formula  space group  case  method  remark  result  experiment
demicheleite-(Br) (bismuth sulfide bromide)  -  under biaxial strain of -3% in the (100) plane  PBE+D3(BJ)  -  volume 26 Å³/atom  unstrained BiSBr (Pnma): volume = 26.00 Å³/atom (diffraction)
rhombohedral SbInNi2O6  #146  under biaxial strain of +1% in the (0001) plane  HSE03  -  net magnetic moment 0.0 μB/atom  -
gallium(III) chloride (GaCl3)  -  atomically thin sheet  revPBE  -  ionization energy 7.8 eV  -
rhombohedral PbCdTe2  #166  -  MACE-MPA-0 (machine-learned potential)  -  formation energy -0.4 eV/atom  -
tetragonal CaMgV2P4  #123  -  WC  -  calculated band gap 0.0 eV  -
tetragonal LaNi4B4  #86  -  DFT (PBE)  -  largest spin moment on one atom 0.000 μB  -
monoclinic Si5GeN8  #9  -  DFT (PBEsol)  -  shortest distance from Si to its first shell of neighbours 1.727 Å; longest distance from Si to its first shell of neighbours 1.766 Å  -
Ga3Zn  Pm-3m  on the lattice of Au3Zn  DFT (PBE)  -  density of states within about 0.2 eV of the Fermi level 0.330 states/eV per atom; mean Fermi velocity 15.12 10⁵ m/s  -
orthorhombic WMo6  #69  under biaxial strain of +2.25% in the (001) plane  PET-OMat-S (machine-learned potential)  -  volume 16 Å³/atom  -
orthorhombic gallium antimonide (GaSb)  #59  cell parameters taken from AlSb  PW91  -  density of states within about 0.4 eV of the Fermi level 0.483 states/eV per atom  -
orthorhombic Fe2CoNi  #25  [001], [010] shear strain component = +2.4%  DFT (PBE)  -  density of states within about 0.4 eV of the Fermi level 1.006 states/eV per atom; spin polarisation near the Fermi level -38.95 %; largest spin moment on one atom 2.550 μB  -
tetragonal Ba2ZrTiO6  #123  under biaxial strain of +1% in the (100) plane  PBE+U  doubtful  hole mass (harmonic mean over directions) 1.225 m_e  -
CdCuSb  F-43m  -  r2SCAN meta-GGA  -  volume 21 Å³/atom  -
Ti2Pt2GeSi  R3m  +0.8% biaxial strain in the (0001) plane  MACE-MPA-0 (machine-learned potential)  -  energy relative to the unstrained cell 1.820 meV/atom; mean in-plane stress, positive in tension 2.069 GPa  -
monoclinic TiPt3Si4  #6  ε_biax = +3% in the (001) plane, all other strains zero  r2SCAN meta-GGA  -  calculated band gap 0.0 eV  -
tetragonal MnCo6Pt  #123  under biaxial strain of +0.75% in the (100) plane  MACE-MPA-0 (machine-learned potential)  -  volume 12 Å³/atom  -
tetragonal TaCoCuAl  #99  -  DFT (PBE)  -  resistivity times mean free path, ρλ (in the basal plane) 9.044 10⁻¹⁶ Ω m²; resistivity times mean free path, ρλ (along c) 26.81 10⁻¹⁶ Ω m²  -
orthorhombic Al3TaO7  #65  -  MACE-MPA-0+D3(BJ) (machine-learned potential)  -  volume 11 Å³/atom  -
lead(II) chloride (PbCl2)  -  atomically thin sheet  DFT (PBEsol)  -  hole mass (harmonic mean over directions) 1.830 m_e; mean in-plane Young's modulus of the sheet 15.84 N/m  -
cubic CsSnI3  Pm-3m  -  DFT (PBEsol)  -  lattice constant a 6.158 Å; density 4.496 g/cm³; mean distance to the nearest neighbour 3.334 Å; shortest distance from Cs to its first shell of neighbours 4.354 Å; longest distance from Cs to its first shell of neighbours 4.354 Å  a = 6.219 Å (α, cubic perovskite, high-temperature phase, stable above 426 K)
rhombohedral Zn2HfSnO6  #146  under biaxial strain of +2% in the (0001) plane  DFT (PBEsol)  -  volume 12 Å³/atom  -
trigonal HfZr2N3  #164  -  DFT (PBE)  -  formation energy -1.7 eV/atom  -
orthorhombic NbMo3S8  #25  [100], [001] shear strain component = +1.5%  GFN1-xTB (tight binding)  doubtful: it relaxed to a cell whose proportions differ from the given one's by over 8%  density of states within about 0.4 eV of the Fermi level 0.313 states/eV per atom; energy relative to the unstrained cell 0.616 meV/atom; shear stress 0.762 GPa  -
monoclinic V2W3C2N3  #6  -  DFT-LDA  -  formation energy -0.8 eV/atom  -